Simulation summary

r2SCAN+rVV10 gives Au₂BaS₂ (I4₁/amd, no. 141) a heat of formation of -1.07 eV atom⁻¹.
r2SCAN+rVV10 predicts that Zr3Cd3O (Fd-3m) has a heat of formation of -0.92 eV atom⁻¹.
DFT-r2SCAN predicts that FOSm (R3̄m, no. 166) has a heat of formation of -4.16 eV atom⁻¹.
DFT-r2SCAN gives Mn₂Ta (Cm, no. 8) (spin polarisation off) a heat of formation of 0.12 eV atom⁻¹. Measurements on Mn2Ta (C14 Laves, MgZn2-type, P63/mmc) find a formation enthalpy of -43.51 kJ/mol (high-temperature direct synthesis calorimetry).
rev-vdW-DF2 predicts that S₂Ti (R3̄m, no. 166) has a heat of formation of -1.37 eV atom⁻¹. Measurements on S2Ti (hexagonal, P-3m1) find a formation enthalpy of -407.1 kJ/mol (298 K).
DFT-r2SCAN gives Cu3Al2 (R-3m) a heat of formation of -0.20 eV atom⁻¹. Measurements on Cu3Al2 (phase not stated) find a formation enthalpy of -26.2 kcal/mol (298 K).
DFT-r2SCAN gives HfMgSc₂ (R3̄m, no. 166) a heat of formation of 0.03 eV atom⁻¹.
r2SCAN+U gives BCu₂₃Lu₂₄O₇₂ (P1̄, no. 2) a heat of formation of -2.28 eV atom⁻¹.
r2SCAN+rVV10 predicts that As₇In₂₄MoTe₂₄ (Cm, no. 8) has a heat of formation of -0.33 eV atom⁻¹.
DFT-r2SCAN gives La4Bi2Te (I4/mmm) a heat of formation of -1.29 eV atom⁻¹.
DFT-r2SCAN predicts that La3Ni2O7 (Cmcm) has a heat of formation of -2.78 eV atom⁻¹.
DFT-r2SCAN predicts that Ra4SrZr5O15 (R-3m) has a heat of formation of -3.52 eV atom⁻¹.
DFT (LDA) predicts that AgMg (Pm3̄m, no. 221) has a heat of formation of -0.27 eV atom⁻¹. Experiment gives it a formation enthalpy of -9.2 kcal/mol, or -0.199 eV/atom (298 K).
DFT-r2SCAN predicts that BeO₈Re₂ (P3̄m1, no. 164) has a heat of formation of -1.86 eV atom⁻¹.
DFT-r2SCAN gives Al₂₈C₃₅FNb₁₄ (R3, no. 146) (spin polarisation off) a heat of formation of -0.34 eV atom⁻¹.
HSEsol gives Cs₁₂GaHg₁₂Sb₁₁Se₃₆ (Cm, no. 8) a heat of formation of -0.62 eV atom⁻¹.
r2SCAN+rVV10 predicts that Bi₂SSe₂ (Pnma, no. 62) has a heat of formation of -0.43 eV atom⁻¹.
DFT-PBEsol predicts that Ag₅Al₅La₂ (Pmmm, no. 47) has a heat of formation of -0.40 eV atom⁻¹.
DFT-r2SCAN gives Nb₄O₁₈Ra₂Ti₃ (P2₁/c, no. 14) a heat of formation of -3.18 eV atom⁻¹.
r2SCAN+rVV10 predicts that HgSnBi2 (I-42d) has a heat of formation of 0.14 eV atom⁻¹.
r2SCAN+rVV10 gives K₂O₂Pb (P1̄, no. 2) a heat of formation of -1.44 eV atom⁻¹.
HSE06+D3 gives AsO₅₆Se₇Te₁₆ (Cm, no. 8) a heat of formation of -0.83 eV atom⁻¹.
DFT-PBEsol gives Cd₂Ir₂O₇ (Fd3̄m, no. 227) a heat of formation of -0.96 eV atom⁻¹.
DFT-r2SCAN gives Ga10Ge2O19 (Pm) a heat of formation of -1.98 eV atom⁻¹.